Computed values

The (110) surface of CoNiZnGe in F-43m (6.0 Å film) was studied in r2SCAN+rVV10, where its maximum spin magnetic moment on a single atom equals 1.460 Bohr magnetons.
Within DFT-LDA, VNi2PO7 in Cm, No. 8 is found to have a maximum spin magnetic moment on a single atom of 1.540 Bohr magnetons.
Within DFT (PBEsol), Ag-site As in delafossite silver aluminate in R-3m, No. 166 (1/7 substitution) (remark: doubtful: differences from other cells or methods may come from unequal k-meshes, smearings or other settings) is found to have a maximum spin magnetic moment on a single atom of 0.086 Bohr magnetons.
The (110) surface of M-type gadolinium tantalate in C2/c, No. 15 (t_film = 14.4 Å) was studied in DFT (r2SCAN), where its maximum spin magnetic moment on a single atom equals 6.932 Bohr magnetons.
The (11-20) surface of RhKF6 in R-3, No. 148 (t_film = 11.2 Å) was studied in HSE12s, where its maximum spin magnetic moment on a single atom equals 1.290 Bohr magnetons.
IrBaO4 in C2/c, No. 15 was studied in hybrid DFT (HSE06), where its maximum spin magnetic moment on a single atom equals 0.499 Bohr magnetons.
Within DFT (r2SCAN), K6MnTe4 in P63mc is found to have a maximum spin magnetic moment on a single atom of 4.520 Bohr magnetons.
LiPVO4F in P-1 was studied in r2SCAN+D3(BJ)-ATM, where its maximum spin magnetic moment on a single atom equals 1.659 Bohr magnetons.
Within HISS, the (100) surface of RuSr2KO5 in Immm, No. 71 (t_film = 7.7 Å) (remark: not the ground state) is found to have a maximum spin magnetic moment on a single atom of 1.876 Bohr magnetons.
Within rVV10, a nanosheet of plutonium tribromide in Cmcm, No. 63 (number of layers: 2) is found to have a maximum spin magnetic moment on a single atom of 4.811 Bohr magnetons.
Sb-site Te in Ba4SbBiO in I4mm, No. 107 (1/5 substitution) was studied in hybrid DFT (HSE06), where its maximum spin magnetic moment on a single atom equals 0.014 Bohr magnetons.
The (100) surface of plutonium oxybromide in P4/nmm, No. 129 (t_film = 10.1 Å) was studied in DFT (r2SCAN), where its maximum spin magnetic moment on a single atom equals 5.009 Bohr magnetons.
Within DFT (PBEsol), a (010) film of Ca2VO4 (about 14 Å thick (on the ordered crystal's own axes)) is found to have a maximum spin magnetic moment on a single atom of 0.815 Bohr magnetons.
Within rev-vdW-DF2, stannite-type InMn2CuSe4 is found to have a maximum spin magnetic moment on a single atom of 4.057 Bohr magnetons.
Within DD-RSH-CAM, Sn-site In in SnH2F2 in P2_1, No. 4 (1/6 substitution) (remark: doubtful: differences from other cells or methods may come from unequal k-meshes, smearings or other settings) is found to have a maximum spin magnetic moment on a single atom of 0.218 Bohr magnetons.
Within HSEsol, Ag2CrBr6 in R-3 is found to have a maximum spin magnetic moment on a single atom of 3.071 Bohr magnetons.
Within hybrid DFT (HSE06), a neutral missing F atom in SnLiRbF6 in P312, No. 149 (supercell of 27 atoms) (remark: doubtful: two programs disagree under PBEsol) is found to have a maximum spin magnetic moment on a single atom of 0.157 Bohr magnetons.
MgCoF4 in Cmmm (under +1% of biaxial strain in the (001) plane ({001} on the underlying tetragonal axes)) was studied in SCAN, where its maximum spin magnetic moment on a single atom equals 2.771 Bohr magnetons.
A film with its surfaces parallel to the (001) planes of Cr2TeO6 (thickness ≈ 9 Å) was studied in PBEsol+SOC, where its maximum spin magnetic moment on a single atom equals 2.776 Bohr magnetons and its maximum absolute local orbital moment equals 0.038 Bohr magnetons.
P substituting for N (next to 1 S and 1 V) in VS2N3Cl2 in P-1 (16.7% P) was studied in DD-r2SCANH (remark: doubtful: differences from other cells or methods may come from unequal k-meshes, smearings or other settings), where its maximum spin magnetic moment on a single atom equals 1.463 Bohr magnetons.
Within DFT-LDA, Mg-site P (site 1 of 2) in beta-magnesium molybdate (25% P doping) (remark: doubtful: differences from other cells or methods may come from unequal k-meshes, smearings or other settings) is found to have a maximum spin magnetic moment on a single atom of 0.297 Bohr magnetons.
In experiments on CaMn2Bi2 (P-3m1), the ordered moment is 3.85 μB (trigonal CaAl2Si2-type, for Mn, neutron diffraction). Within DFT (r2SCAN), CaMn2Bi2 in P-3m1 is found to have a maximum spin magnetic moment on a single atom of 4.448 Bohr magnetons.
Within vdW-DF2, the (100) surface of AlVO3 in P2_1/m, No. 11 (t_film = 9.8 Å) (remark: not the ground state) is found to have a maximum spin magnetic moment on a single atom of 1.885 Bohr magnetons.
The (110) surface of manganese pyroarsenate in C2/m, No. 12 (t_film = 10.4 Å) was studied in PBEsol+SOC (remark: not the ground state), where its maximum spin magnetic moment on a single atom equals 4.502 Bohr magnetons and its maximum absolute local orbital moment equals 0.001 Bohr magnetons.
Within HSE12, a film with its surfaces parallel to the (110) planes of CrCs2F6 (thickness ≈ 13 Å) is found to have a maximum spin magnetic moment on a single atom of 1.757 Bohr magnetons.
Within hybrid DFT (HSE06), the (010) surface of double perovskite ReInSr2O6 (t_film = 11.5 Å) is found to have a maximum spin magnetic moment on a single atom of 1.080 Bohr magnetons.
Within DFT (r2SCAN), Pd9VNb2 in P4/mmm, No. 123 is found to have a maximum spin magnetic moment on a single atom of 2.364 Bohr magnetons.
Within DFT (PBEsol), the (001) surface of Cs4RuO4 in I4/m (11.8 Å film) (remark: not the ground state) is found to have a maximum spin magnetic moment on a single atom of 1.065 Bohr magnetons.
A nanosheet of CoFeTe4 in P2/m, No. 10 (number of layers: 2) was studied in HSE12, where its maximum spin magnetic moment on a single atom equals 2.969 Bohr magnetons.
Li8Mn4Br15Cl in Imm2 was studied in TPSS, where its maximum spin magnetic moment on a single atom equals 4.477 Bohr magnetons.
The (100) surface of GdSr2O4 in Pbam, No. 55 (t_film = 6.1 Å) was studied in DFT (r2SCAN), where its maximum spin magnetic moment on a single atom equals 6.784 Bohr magnetons.
Within hybrid DFT (HSE06), the (11-20) surface of Ni2PtCo3 in P3m1, No. 156 (t_film = 5.1 Å) is found to have a maximum spin magnetic moment on a single atom of 2.349 Bohr magnetons.